Computed values

BaHOBr (space group P6$_{3}$mc, no. 186) | HISS+SOC | calculated smallest direct gap: 6.247 eV
FrBrCl (space group C2/m, no. 12), at 3 GPa | AK13 | calculated smallest direct gap: 2.614 eV
ordered Ga$_{0.5}$Al$_{0.5}$N (space group P4/nmm, no. 129), +4.5% shear strain between [110] and [001] | TASK | calculated smallest direct gap: 3.508 eV
BiTeF (space group P3m1), +1.6% uniaxial strain along [11-20], other dimensions held | rVV10 | calculated smallest direct gap: 1.036 eV
Na$_{2}$LiPSe$_{4}$ (space group I-4, no. 82) | CAM-B3LYP | calculated smallest direct gap: 5.321 eV
Ag$_{3}$AsSe$_{4}$ (space group P-43m, no. 215), -2.4% biaxial strain in the (111) plane, other dimensions held | HSE06 (remark: doubtful) | calculated smallest direct gap: 0.693 eV
KAuSi$_{2}$ (space group P4/mmm, no. 123) | GW (G₀W₀@HSE06) | calculated smallest direct gap: 1.651 eV
GeBi$_{2}$S$_{4}$ (space group R-3m, no. 166) | rVV10 | calculated smallest direct gap: 0.645 eV
BeZn$_{4}$Se$_{3}$Te$_{2}$ (space group Imm2, no. 44), -1.5% uniaxial strain along [010], other dimensions held | HLE17 | calculated smallest direct gap: 2.108 eV
ferroelectric sodium nitrite | HSE06 | calculated smallest direct gap: 4.696 eV [expt.: optical gap = 3.14 eV (293 K)]
CuAlCOCl$_{4}$ (space group P-1, no. 2), +1% uniaxial strain along [100], other dimensions held | HSE06+D3(BJ) (remark: doubtful: the cell may not be fully relaxed) | calculated smallest direct gap: 5.564 eV
MgLa$_{2}$TiO$_{6}$ (space group C2/m, no. 12) | HSE06 | calculated smallest direct gap: 5.049 eV
KBe$_{2}$BO$_{3}$F$_{2}$ (space group R32, no. 155) | PBEsol | calculated smallest direct gap: 6.171 eV [expt.: optical gap = 8.43 eV (UV absorption edge)]
ScInAlN$_{3}$ (space group P3m1, no. 156), +2% biaxial strain in the (0001) plane | OFR2 | calculated smallest direct gap: 2.294 eV
silver aluminum selenide (space group P3m1, no. 156), -1.5% uniaxial strain along [1-100] | GW (G₀W₀@HSE06) | calculated smallest direct gap: 2.319 eV [expt.: unstrained AgAlSe2 (I-42d): band gap = 2.55 eV]
Hg2InAlI4 (space group P1), +2.25% biaxial strain in the (001) plane, other dimensions held | HSE06 | calculated smallest direct gap: 3.008 eV
InAl3N4 (space group Pm) | HSE06 | calculated smallest direct gap: 3.369 eV
Ba2In2O5 (space group P4/mmm), on the lattice of Ba2Sc2O5 | HSE06 | calculated smallest direct gap: 2.543 eV [expt.: Ba2In2O5 (Ima2): optical gap = 2.94 eV (at an unstated temperature, by diffuse reflectance spectroscopy, on a polycrystal)]
Cd$_{3}$SnSeTe$_{3}$ (space group R3m, no. 160), on the lattice of Cd3ZnSeTe3 | HSE06 | calculated smallest direct gap: 1.404 eV
hafnium silicate (space group I4$_{1}$/amd, no. 141), -2% biaxial strain in the (110) plane | LDA | calculated smallest direct gap: 5.747 eV
Zn$_{6}$S$_{5}$O (space group Pm, no. 6) | r2SCAN+D4 | calculated smallest direct gap: 1.437 eV
NaMgAs (space group F-43m), on the lattice of NaMgSb | HSE06 | calculated smallest direct gap: 0.777 eV
RbO$_{2}$Cl (space group Cmcm, no. 63), on the lattice of CsO2Cl | HSE06 | calculated smallest direct gap: 4.401 eV
Ga2AlP3 (space group I-4m2), at 3 GPa | HSE06 | calculated smallest direct gap: 2.506 eV